| formula | space group | system | functional | remark | result | lab value |
|---|---|---|---|---|---|---|
| LaRhPdSi2 | I-4m2 | - | r2SCAN-L | - | DOS within ~0.2 eV of E_F 0.807 states/eV per atom | - |
| monoclinic ordered Zr0.5Ti0.5Se2 | P2/m | substitutional sodium on the titanium site, 25% Na | SCAN+rVV10 | - | DOS within ~0.4 eV of E_F 0.410 states/eV per atom | - |
| tetragonal FeO4V | I-4m2 | - | PBEsol+SOC | - | largest atomic spin magnetic moment 3.708 Bohr magnetons; magnitude of the largest atomic orbital magnetic moment 0.016 Bohr magnetons | FeO4V (P-1): ordered moment = 4.51 μB (for Fe, the largest of three sites, along the ellipse's major axis, at 2 K, by neutron diffraction) |
| Pb3Sn2HgSe6 | P-1 | Au substituting for Pb (site 2 of 2), 1 in 9 | r²SCAN | doubtful: this method may have relaxed the cell to another structure than the given one | substitution energy E_sub 1.4 eV | - |